Simulation summary

According to LDA, a sheet of ordered GaTe0.5Se0.5 in P-3m1 (2L) has a calculated E_gap of 0.81 eV. Measurements on GaTe0.5Se0.5 (alloy, monoclinic, C2/m) find a band gap of 1.8 eV (nanostructure, photoluminescence).
According to LAK, a (1 1 1)-oriented antifluorite K2S surface (17.2 Å slab) has a calculated E_gap of 2.45 eV.
At the HSE06@PBE level, MoSSe in P6_3mc shows a calculated E_gap of 1.12 eV. In the lab, MoSSe (P3m1) shows an optical gap of 1.68 eV (film, 1 layer, photoluminescence).
According to HSE06@PBE, a (0 0 1)-oriented ordered Ge0.8Si0.2 surface in C2/m (film thickness: 5.5 Å, termination: H) has a calculated E_gap of 2.75 eV. Experiment gives bulk Ge0.8Si0.2 (alloy, Fd-3m) a band gap of 0.86 eV (single crystal).
According to WC, a (110) film of Sn (thickness t ≈ 12 Å) has a calculated E_gap of 0.00 eV.
According to r2SCAN+rVV10, zinc-blende Si0.5Ge0.5 has a calculated E_gap of 0.74 eV. Measurements on Si0.5Ge0.5 (alloy, amorphous) find an optical gap of 1.45 eV (film, hydrogenated a-Si,Ge:H, about 50 at.% Ge, glow discharge, Tauc plot).
According to LDA, a (1 0 0)-oriented Sc3AlIn2N6 surface in C2/m (4.7 Å slab) has a calculated E_gap of 0.00 eV.
At the HSE06@PBE level, a (0 1 0)-oriented Al3P2As surface in Imm2 (11.8 Å slab) shows a calculated E_gap of 1.77 eV.
At the PBEsol level, a (11-20)-oriented LiGaSe2 surface in R3m (8.1 Å slab) shows a calculated E_gap of 1.29 eV. In the lab, bulk LiGaSe2 (Pna21) shows a band gap of 3.65 eV (single crystal, 298 K).
According to PBE, ordered Na1.5Li1.5Sb in P3m1 has a calculated E_gap of 0.90 eV.
According to PBE, a (1 1 0)-oriented chalcopyrite AgInTe2 surface (9.3 Å slab) has a calculated E_gap of 0.98 eV. Experiment gives bulk AgInTe2 (I-42d) a band gap of 1.03 eV.
According to PBE+D3, the (110) surface of chalcopyrite CuInSe2 in I-42d (4.2 Å film) has a calculated E_gap of 1.30 eV. As measured, bulk CuInSe2 (chalcopyrite, I-42d) has a band gap of 1.04 eV (300 K).
At the LDA level, Pb3S2Se in Immm shows a calculated E_gap of 0.20 eV.
At the LDA level, a (1 1 0)-oriented full-Heusler LiPd2Ge surface (8.5 Å slab) shows a calculated E_gap of 0.00 eV. In the lab, bulk LiPd2Ge (Fm-3m) shows a band gap of 0 eV (a metal, no gap).
According to TPSS, the (010) surface of HfGeN2O in Cc (12.5 Å film) has a calculated E_gap of 1.97 eV.
According to B3LYP, LaYCl6 in P-6 has a calculated E_gap of 5.86 eV.
According to RPBE, the (001) surface of fcc Yb in Fm-3m (10.7 Å film) has a calculated E_gap of 0.00 eV. Experimentally, bulk Yb (Fm-3m) has a band gap of 0 eV (a metal, no gap).
At the GW (G0W0@PBE) level, B1 NaH shows a calculated E_gap of 6.14 eV.
According to PBE+D3, a (11-20)-oriented SrInAl2Sb surface in P3m1 (9.0 Å slab) has a calculated E_gap of 0.00 eV.
According to r2SCAN0, SnGe2C3 in P3m1 has a calculated E_gap of 2.90 eV.
According to PBEsol, ordered LiTa0.25Nb0.75O3 in R3 has a calculated E_gap of 3.44 eV. As measured, LiTa0.25Nb0.75O3 (alloy, R3c) has a band gap of 4.1 eV (diffuse reflectance).
At the PBE level, ZrGeSi in F222 shows a calculated E_gap of 0.00 eV.
At the HSE06@PBE level, a (11-20) film of GaAlAs2 (about 8 Å thick ({110} on the underlying cubic axes)) shows a calculated E_gap of 1.69 eV.
At the PBEsol level, a (1 0 0)-oriented PtRu2GaAl2 surface in Cmmm (6.4 Å slab) shows a calculated E_gap of 0.00 eV.
According to PBE0@PBE, CaCN2 in R-3m has a calculated E_gap of 5.57 eV.
At the HSE06 level, In2AlSb2As in Imm2 shows a calculated E_gap of 0.79 eV.
At the LDA level, SiS2 in P42/nmc shows a calculated E_gap of 1.39 eV.
At the HSE06 level, a (11-20)-oriented ordered SnS0.5Se0.5 surface in R-3m (4.1 Å slab) shows a calculated E_gap of 1.81 eV.
At the LDA level, B3AlP2As2 in Cm shows a calculated E_gap of 0.00 eV.
At the BLYP level, ordered Mg7Si0.5Ge0.5N6 in I222 shows a calculated E_gap of 1.71 eV.
At the HSE06 level, chalcopyrite ZnSnAs2 in I-42d shows a calculated E_gap of 0.69 eV. In the lab, ZnSnAs2 (I-42d) shows a band gap of 0.7 eV.
According to r2SCAN+D3(BJ), a sheet of 1T-TaS2 in P-3m1 (3L) has a calculated E_gap of 0.00 eV.